First-principles data

| crystal | space group | case | observed | functional | remark | result |
|---|---|---|---|---|---|---|
| NiPt7 | P2/m | - | - | DFT-PBEsol | - | shortest center-to-vertex distance in the Ni coordination polyhedron 2.655 Å; maximum distance from Ni to its first-shell neighbors 2.745 Å |
| TaGeSi | P2 | at 8 GPa | - | DFT-PBE | - | volume per atom 15 Å3/atom |
| ordered In0.5Al0.5Sb | P-4m2 | - | - | rSCAN | - | calculated energy band gap 1.0 eV |
| ordered VGe0.5Sn0.5 | P3m1 | - | - | DFT-PBE | - | E_form 0.6 eV atom⁻¹ |
| SnTi2Pb3O9 | P4/mmm | at 12 GPa | - | DFT (r2SCAN) | doubtful | hole effective mass m_h* harmonically averaged over directions 0.472 m_0 |
| Mo2N | R-3m | -0.75% uniaxial strain along [0001] | - | DFT-PBEsol | - | average transverse strain 0.254 % |
| ordered Hf0.5Zr0.5Se2 | P-4m2 | - | - | GW (G0W0@PBE) | - | calculated energy band gap 0.7 eV |
| CdO | - | ultrathin sheet | - | HSE03 | - | calculated energy band gap 0.9 eV |
| V2SiGe | Pmmm | - | - | DFT-PBE | - | E_form -0.2 eV atom⁻¹ |
| RuIr2Co | C2/m | -1.6% biaxial strain in the (001) plane | - | DFT-PBE | - | total magnetic moment per atom 0.3 μ_B/atom |
| TiPdSi2 | Pmn21 | on the lattice of PdNiSi2 | - | DFT-PBEsol | - | near-Fermi-level density of states (DOS, window half-width ≈ 0.2 eV) 0.399 states/eV per atom |
| paraelectric LiNbO3 | R-3c | -1% biaxial strain in the (11-20) plane | unstrained LiNbO3 (R-3c): a = 5.138, c = 13.499 Å (diffraction); unstrained LiNbO3 (point group 3m, R3c): density 4.7 g/cm³ (single crystal) | DFT-PBEsol | - | a 5.153 Å; c-axis lattice parameter 13.50 Å; calculated density 4.707 g/cm3; mean nearest-neighbor separation 1.957 Å; shortest center-to-vertex distance in the Nb coordination polyhedron 1.968 Å; maximum distance from Nb to its first-shell neighbors 1.979 Å |
| WTaS4 | - | ultrathin sheet, +3.6% biaxial strain in its plane | - | optB88-vdW | - | near-Fermi-level density of states (DOS, window half-width ≈ 0.2 eV) 0.360 states/eV per atom; energy relative to the unstrained structure 40.38 meV/atom; average in-plane stress (tensile positive) 5.434 N/m |
| PdPtFeMn | Cmmm | +2% biaxial strain in the (001) plane | - | WC | - | total magnetic moment per atom 1.8 μ_B/atom |
| Al3Y | Pm-3m | on the lattice of YPt3 | - | DFT-PBEsol | - | bulk modulus K 128 GPa |
| cubic pyrochlore Ta2Pb2O7 | - | - | - | PET-MAD-S 1.6 (machine-learned potential) | - | volume per atom 14 Å3/atom |
| BaAg2Ga | R-3m | +0.5% biaxial strain in the (0001) plane | - | PET-MAD-S 1.6 (machine-learned potential) | - | volume per atom 26 Å3/atom |
| GaN | - | +1% biaxial strain in the (0001) plane | unstrained GaN (P63mc): hole mass 0.6 m_e (300 K) | GLLB-SC | - | hole effective mass m_h* harmonically averaged over directions 0.453 m_0 |
| GaInPSb | P3m1 | +2% biaxial strain in the (0001) plane, other dimensions held | - | r²SCAN+D3(BJ) | - | near-Fermi-level density of states (DOS, window half-width ≈ 0.2 eV) 0.129 states/eV per atom |
| CsGeI3 | P4/mbm | - | CsGeI3 (R3m): volume 42.79 Å³/atom (293 K, diffraction) | DFT-PBEsol | - | volume per atom 40 Å3/atom |
| Zn2Cd4SSe5 | P3m1 | - | - | LAK | doubtful: it includes the strain energy of another functional's geometry | E_form -0.8 eV atom⁻¹ |
| NbTaTiC3 | P3m1 | - | - | DFT (r2SCAN) | - | calculated density 9.101 g/cm3; mean nearest-neighbor separation 2.207 Å; a 3.137 Å; c-axis lattice parameter 7.660 Å; mean Ti-site bond distance (CN = 6) 2.198 Å |
| RuTiTe | F-43m | - | - | DFT (r2SCAN) | - | conduction-band effective mass 0.65 m_0 |
| FeMn | P4/mmm | - | - | TPSS | doubtful | near-Fermi-level density of states (DOS, window half-width ≈ 0.2 eV) 1.500 states/eV per atom; mean magnitude of the group velocity on the Fermi surface 3.244 10⁵ m/s |
| ordered Si3.5Ge1.5C2 | R3m | at 3 GPa | - | DFT-PBE | - | near-Fermi-level density of states (DOS, window half-width ≈ 0.4 eV) 0.233 states/eV per atom |
| ordered PdSe0.5Te0.5 | P-6m2 | +1% biaxial strain in the (0001) plane | - | PBE+SOC | - | calculated energy band gap 0.0 eV |
| CdI2-type MgI2 | P-3m1 | +3.38% shear strain between [1-100] and [11-20] | - | DFT (LDA) | - | energy relative to the unstrained structure 2.085 meV/atom; stress in shear 0.617 GPa |
| Mo3RuSi8 | Cmmm | -1% uniaxial strain along [010] | - | DFT-PBEsol | - | a 6.857 Å; b-axis length 14.66 Å; c-axis lattice parameter 3.548 Å; calculated density 5.714 g/cm3; mean nearest-neighbor separation 2.482 Å; shortest center-to-vertex distance in the Si coordination polyhedron 2.460 Å |
| ordered Ge0.375Si0.625 | Pmm2 | +1% biaxial strain in the (001) plane | - | PBE0 | doubtful: the step to a band edge, which was taken from another method's bands, may not hold here | calculated direct gap E_g,dir 1.652 eV |
| AlGa5N6 | Cm | +3% biaxial strain in the (001) plane, other dimensions held | - | DFT-PBE | - | mean nearest-neighbor separation 1.979 Å; shortest center-to-vertex distance in the Al coordination polyhedron 1.925 Å; maximum distance from Al to its first-shell neighbors 1.968 Å |
| h-BN | - | - | C33 27.6 GPa (hexagonal layered, Brillouin scattering), C44 2.52 GPa (hexagonal, pyrolytic), Poisson's ratio 0.3 (hexagonal (h-BN)) | rev-vdW-DF2 | - | second-order elastic constant C33 36.20 GPa; second-order elastic constant C44 3.93 GPa; VRH Poisson's ratio 0.226 |
| TiPI | P3m1 | - | - | PBE+D3(BJ) | - | bulk modulus K 37 GPa |